Computed values

- tetragonal TiTaNbAl5 [P4/mmm, tetragonal]: DFT-HSE06 calculated electronic band gap 0.00 eV
- orthorhombic SnP3 [Pmm2, orthorhombic], keeping the SnAs3 lattice: DFT-HSE06 lowest q = 0 optical phonon frequency ν_opt (minus sign if imaginary) -272.0 1/cm
- tetragonal LiAg3I4 [I-42m, tetragonal], +2% isotropic strain within the (001) plane: GFN1-xTB (tight binding) energy relative to the unstrained structure 2.280 meV per atom, ⟨σ∥⟩ (tension positive) 0.548 GPa
- tetragonal CsNa2BN2 [I4/mmm, tetragonal]: DFT-PBEsol electron effective mass m* 0.36 m0
- W2Ta3 [C2/m]: HISS N(E) within ~0.2 eV of EF 0.635 states/eV per atom, Hill-averaged shear modulus GH 79.53 GPa, Hill-averaged Young's modulus 216.0 GPa, Poisson's ratio (Voigt–Reuss–Hill average) 0.358, longitudinal sound speed in the polycrystalline material 4.496 km/s, transverse sound velocity vt of the polycrystalline aggregate 2.115 km/s; vs expt.: Ta0.6W0.4 (alloy, Im-3m): Young's modulus = 290 GPa (polycrystal, powder metallurgy, read from smoothed curve)
- trigonal Sn2Ge7Si3 [P3m1, trigonal]: DFT-HSE06 calculated electronic band gap 0.00 eV
- trigonal Cd5HgZn2S8 [P3m1, trigonal], keeping the Cd5HgZn2Se8 lattice: DFT-HSE06 calculated electronic band gap 1.45 eV
- rhombohedral Mo2N [R-3m, rhombohedral]: DFT-HSE06 mean atomic volume 11.7 A^3/atom; vs expt.: Mo2N (I41/amd): volume = 11.76 Å³/atom (diffraction)
- orthorhombic GaBNSb [Pmc2_1, orthorhombic]: PET-OMat-S (machine-learned potential) mean atomic volume 17.0 A^3/atom
- triclinic Zn4SeS3Br4 [P1, triclinic]: WC electron effective mass m* 0.43 m0
- orthorhombic HfSn2 [Cmcm, orthorhombic], -0.75% isotropic strain within the (001) plane: DFT-HSE06 N(E) within ~0.2 eV of EF 0.283 states/eV per atom, energy relative to the unstrained structure 1.087 meV per atom, ⟨σ∥⟩ (tension positive) -1.071 GPa
- Mg2HgZnTe4 [Pmm2], -0.8% biaxial strain in the (100) plane: DFT (LDA) mean atomic volume 31.4 A^3/atom
- Hf6NiGe2 [P-62m], -1% uniaxial strain along [0001]: DFT-r2SCAN calculated electronic band gap 0.00 eV
- tetragonal NbWRu6Si4 [I4/mmm, tetragonal], external pressure of 4 GPa: PET-OMat-S (machine-learned potential) lowest q = 0 optical phonon frequency ν_opt (minus sign if imaginary) 66.86 1/cm
- tetragonal V2Co3Al [P4/mmm, tetragonal]: optPBE-vdW net spin moment 0.67 μB per atom
- monoclinic MgHg2Cl6 [C2/m, monoclinic]: rVV10 Hill-averaged shear modulus GH 7.59 GPa, Hill-averaged Young's modulus 20.59 GPa, Poisson's ratio (Voigt–Reuss–Hill average) 0.357
- hexagonal InSnSb [P6_3mc, hexagonal], ε_[0001] = +2.4%, uniaxial: DFT-HSE06 calculated electronic band gap 0.00 eV
- rhombohedral Al4PAs3 [R3m, rhombohedral]: GFN1-xTB (tight binding) mean atomic volume 21.6 A^3/atom
- stannite Cu2CdSiTe4 [I-42m], +1% biaxial strain in the (110) plane: DFT-HSE06 calculated electronic band gap 1.23 eV
- trigonal Pt3SSe2Te3 [P3m1, trigonal]: mBEEF (remark: doubtful: it includes the strain energy of another functional's geometry) ΔEf -0.32 eV/atom
- WMo2C3 [Cm]: DFT-PBEsol ΔEf -0.23 eV/atom
- MgZnPt2O6 [R3]: DFT-r2SCAN mean atomic volume 10.6 A^3/atom
- rhombohedral In2Al2P3As [R3m, rhombohedral]: HISS calculated minimum direct band gap 2.182 eV
- hexagonal ZrNiCdAl [P-6m2, hexagonal]: DFT-r2SCAN density ρ 6.976 g/cm^3, mean NN distance 2.648 Å, a 4.335 Å, lattice parameter c 8.464 Å, mean distance d_avg of the 11 nearest atoms from the Cd site 2.828 Å
- tetragonal Sr2HfS4 [I4/mmm, tetragonal]: DFT-PBEsol (remark: without LO-TO splitting) highest Γ-point phonon frequency 403 1/cm
- tetragonal Y6Hg2AlIn3 [I4mm, tetragonal]: DFT-HSE06 ΔEf -0.59 eV/atom
- tetragonal LiBaN [P4_2/mmc, tetragonal]: DFT (LDA) N(E) within ~0.2 eV of EF 0.107 states/eV per atom
- cubic CaZrF6 [Fm-3m, cubic], under biaxial strain of +2.4% in the (001) plane, other dimensions fixed: DFT-r2SCAN mean NN distance 2.054 Å, shortest Ca–X distance (X in the first shell) 2.248 Å, distance from calcium to the furthest atom in its first coordination sphere 2.336 Å
- GaInAl2O6 [P-3m1]: DFT-PBEsol electron effective mass m* 0.28 m0
- ScZrRuIr [F-43m]: AM05 mean atomic volume 16.5 A^3/atom
- triclinic Gd5ScTeO12 [P1, triclinic]: HISS (remark: doubtful) directionally averaged hole effective mass (harmonic mean) 2.029 m0
- monoclinic MgZn3SeSTe2 [Pm, monoclinic]: HLE17 calculated electronic band gap 1.87 eV